Task: estimate the DFT (LDA) result for ordered Al2In0.5Ga0.5N [P-6m2].
Answer: calculated VBM–CBM gap 0.00 eV

Q: What does LAK give for CdSe [R-3m]?
A: The calculated VBM–CBM gap is 1.34 eV.
Experiment gives CdSe (phase not stated) a band gap of 1.73 eV (bulk (large) crystals).

Q: What does LC-ωPBE give for Ba3Bi2As4 (barium bismuth arsenide) [C2/c]?
A: The calculated VBM–CBM gap is 5.36 eV.

Q: What does DFT (LDA) give for ordered Hg0.2Cd0.8Te [R3m] (remark: doubtful: the gap is so narrow that the bands may be crossed or inverted)?
A: The calculated VBM–CBM gap is 0.05 eV.
Measurements on Hg0.2Cd0.8Te (alloy, F-43m) find a band gap of 1.05 eV (300 K, optical transmission).

Q: What does sX-LDA give for ordered LaCd0.5Zn0.5SbO [P-4m2]?
A: The calculated VBM–CBM gap is 0.94 eV.

Q: What does DFT-HSE06 give for CdSnN2 [I-42d]?
A: The calculated VBM–CBM gap is 0.58 eV.

Q: What does DFT-HSE06 give for Ti8FeCo3In4 intermetallic [P1]?
A: The calculated VBM–CBM gap is 0.00 eV.

Task: estimate the MS1 result for Pd4NiAuSn2 [Pmmm] (on the lattice of Pd4NiCuSn2).
Answer: calculated VBM–CBM gap 0.00 eV

Q: What does DFT-PBEsol give for RbRuO2 (rubidium ruthenium oxide) [C2/c] (at 1.5 GPa)?
A: The calculated VBM–CBM gap is 0.00 eV.

Task: estimate the PBEsol+SOC result for neptunium diboride (NpB2) [P6/mmm].
Answer: calculated VBM–CBM gap 0.00 eV

Task: estimate the HSE06+D3 result for Se2S [P1].
Answer: calculated VBM–CBM gap 2.41 eV

Task: estimate the DFT-r2SCAN result for Fe4CoNi2 [Fmm2] (+3% biaxial strain in the (001) plane, other dimensions held).
Answer: calculated VBM–CBM gap 0.00 eV

Task: estimate the DFT-HSE06 result for CeSn [Pm-3m].
Answer: calculated VBM–CBM gap 0.00 eV

Task: estimate the DFT-HSE06 result for Ag6SnSO8 [I41/amd].
Answer: calculated VBM–CBM gap 0.53 eV

Task: estimate the PBEsol+DMFT result for ordered NbVRuAl0.75Ga0.25 [P-43m].
Answer: calculated VBM–CBM gap 0.00 eV

Q: What does DFT-PBEsol give for Bi6O8Se [R-3] (on the lattice of Bi6O8S)?
A: The calculated VBM–CBM gap is 1.69 eV.

Task: estimate the DFT-HSE06 result for ordered Sn0.625Si0.375 [P-4m2] (+3.38% shear strain between [110] and [001]).
Answer: calculated VBM–CBM gap 0.00 eV

Task: estimate the DFT-HSE06 result for BaCaPd2Si2 [P4mm].
Answer: calculated VBM–CBM gap 0.00 eV

Q: What does DFT (LDA) give for ordered Ta1.5Nb1.5W [Imm2]?
A: The calculated VBM–CBM gap is 0.00 eV.

Q: What does DFT-r2SCAN give for La3Sb2Te [P63/mmc]?
A: The calculated VBM–CBM gap is 0.00 eV.

Q: What does evGW@r2SCAN give for Rb2SBr4 [I4/mmm] (+4.5% shear strain between [100] and [001])?
A: The calculated VBM–CBM gap is 5.12 eV.

Task: estimate the evGW@r2SCAN result for MgPbZn4Te6 (magnesium lead zinc telluride) [P3m1].
Answer: calculated VBM–CBM gap 1.50 eV

Q: What does GFN1-xTB (tight binding) give for InB3P3As [Cm] (+1% biaxial strain in the (001) plane, other dimensions held)?
A: The calculated VBM–CBM gap is 0.00 eV.

Q: What does DFT (LDA) give for CaP4 (calcium phosphide) [P21/c]?
A: The calculated VBM–CBM gap is 0.26 eV.